Simulation summary

## rhombohedral Tl3NSe3 in R3m, #160
DFT-r2SCAN results
atomic volume: 27 Å³/atom

## wurtzite InN in P63mc, +1.5% biaxial strain in the (0001) plane
LAK results
atomic volume: 17 Å³/atom
experiment: unstrained InN (P63mc): volume 15.39 Å³/atom (diffraction)